Simulation summary

According to HSE06 hybrid DFT, monoclinic AuMnO3 (P21/m) (remark: not the ground state) has a calculated widest gap in the density of states around EF of 2.008 eV, a calculated electronic gap between occupied and empty levels of 2.008 eV and a maximum site-projected spin moment of 3.465 μ_B.
In experiments on undoped Sn2Na3F6Cl (R-3c), the optical gap is 3.88 eV (UV-vis-NIR diffuse reflectance edge). At the DFT (PBEsol) level, Ca on the Na site (Ca_Na) (site 2 of 2) in rhombohedral Sn2Na3F6Cl (R-3c) (1 of 6 replaced) (remark: doubtful: the cells may be in different spin or electronic states, so their differences needn't come from the stated change) shows a calculated widest gap in the density of states around EF of 1.681 eV.
According to HSE06+SOC, neutral H at an interstitial site (H_i) in trigonal HgScRbBr6 (P312) (simulation box of 27 atoms) (remark: doubtful: the cells may be in different spin or electronic states, so their differences needn't come from the stated change) has a calculated widest gap in the density of states around EF of 1.857 eV.
According to r2SCAN+D3(BJ)-ATM, the neutral Ga vacancy (V_Ga) (site 1 of 2) in orthorhombic Ga3InP2As2 (Amm2) (simulation box of 32 atoms) has a calculated widest gap in the density of states around EF of 1.074 eV and a calculated electronic gap between occupied and empty levels of 0.000 eV.
At the revM06 level, Sc2InN3 (P2/m) shows a calculated widest gap in the density of states around EF of 3.653 eV and a calculated electronic gap between occupied and empty levels of 3.653 eV.
When undoped LaGaO3 (Pnma) is measured, the band gap is 4.4 eV. According to DD-RSH-CAM, Cr on the Ga site (Cr_Ga) in rhombohedral lanthanum gallium oxide (1 of 8 replaced) has a calculated widest gap in the density of states around EF of 7.123 eV, a calculated electronic gap between occupied and empty levels of 7.123 eV, a total spin moment ms of the cell of 3 μ_B and a maximum site-projected spin moment of 2.638 μ_B.
According to GW (G₀W₀@r2SCAN), triclinic Ge8S3Se5 (P1) has a calculated widest gap in the density of states around EF of 1.473 eV and a calculated electronic gap between occupied and empty levels of 1.473 eV.
At the r2SCAN+D4 level, F on the O site (F_O) (site 2 of 4) in triclinic cupric selenate (P-1) (1 of 24 replaced) shows a calculated widest gap in the density of states around EF of 1.152 eV and a calculated electronic gap between occupied and empty levels of 0.873 eV.
At the DFT-LDA level, S on the N site (S_N) (site 2 of 4) in monoclinic HfAl6MgN8 (C2/m) (1 of 16 replaced) shows a calculated widest gap in the density of states around EF of 1.270 eV and a calculated electronic gap between occupied and empty levels of 0.000 eV.
At the DSH level, a neutral Sn vacancy in Mg3CdSn2O8 (C2/m) (28-atom cell) (remark: doubtful) shows a calculated widest gap in the density of states around EF of 2.201 eV.
At the HSE06 hybrid DFT level, Pb7Se3Te4 (Cm) shows a calculated widest gap in the density of states around EF of 0.842 eV and a calculated electronic gap between occupied and empty levels of 0.842 eV.
At the HSE06 hybrid DFT level, rhombohedral B2NP (R3m) shows a calculated widest gap in the density of states around EF of 1.111 eV and a calculated electronic gap between occupied and empty levels of 1.111 eV.